Computed values

Within HISS, a neutral Y vacancy in Y2Pd4GaSn3 in P-4m2 (30-atom cell) is found to have a density of states within about 0.4 eV of the Fermi level of 0.391 states/eV per atom.

A substitutional Zn impurity at the Ni site (Zn_Ni) in PdNi2S4 in I4_1/amd, tetragonal (1 out of 8) was studied in DFT (r2SCAN), where its substitution energy equals 0.48 eV.

Within DFT (r2SCAN), SrZnSb2 in Pnma, orthorhombic is found to have a lattice constant a of 23.11 Å, a lattice constant b of 4.395 Å, a lattice constant c of 4.437 Å, a density of 5.845 g/cm³, a mean distance to the nearest neighbour of 2.966 Å and a shortest distance between two atoms of 2.752 Å. When SrZnSb2 (Pnma) is measured, a = 23.05, b = 4.37, c = 4.46 Å (diffraction, on the paper's own axes).

Within DFT (PBEsol), Ti5NbAl6 in Immm, orthorhombic is found to have a formation energy of -0.40 eV/atom.